HISS gives a neutral S vacancy (next to 1 Cr and 2 In) in a sheet of InCrS3 (20-atom cell) (remark: doubtful) an ionization energy of 6.87 eV. TASK predicts that the orthorhombic ordered Mg0.5Cd0.5S0.5Se0.5(100) surface in #31 (10.4 Å film) has an ionization energy of 6.34 eV. HSE12s predicts that the (100) surface of Ga2Al5N7 in C2/m (9.1 Å film) (remark: doubtful: the cells may differ in a second way, such as a distortion that only some of them made, so their differences needn't come from the stated change) has an ionization energy of 5.56 eV. Experimentally, the (110) surface of ZnTe (F-43m) has an ionisation energy of 5.76 eV ((110) face). optB86b-vdW gives the (110) surface of ZnTe in F-43m (12.8 Å film) an ionization energy of 5.28 eV. PBEsol+D3 predicts that the monoclinic ordered CdS0.2Se0.4Te0.4(010) surface in #8 (8.8 Å film) has an ionization energy of 5.59 eV. GAM predicts that the orthorhombic MgCd2Te3(110) surface in #36 (4.5 Å film) has an ionization energy of 5.59 eV. PBEsol predicts that the (110) surface of Rb2CuCl2Br2 in Cmce (9.8 Å film) has an ionization energy of 5.51 eV. r2SCAN gives the (11-20) surface of CsCaInBr6 in P312 (7.2 Å film) an ionization energy of 7.09 eV. HSE06 gives the tetragonal BeTl2GeTe4(001) surface in #121 (6.5 Å film) an ionization energy of 4.95 eV. HSEsol gives an atomically thin sheet of monoclinic ordered W0.5Mo0.5SSe in #12 (1 layer) (remark: doubtful) an ionization energy of 5.60 eV. HISS gives the (11-20) surface of MgBeZn2Te4 in P3m1 (6.4 Å film) an ionization energy of 6.30 eV. EV93 predicts that the hexagonal LiBeAs(11-20) surface in #186 (5.8 Å film) has an ionization energy of 4.13 eV.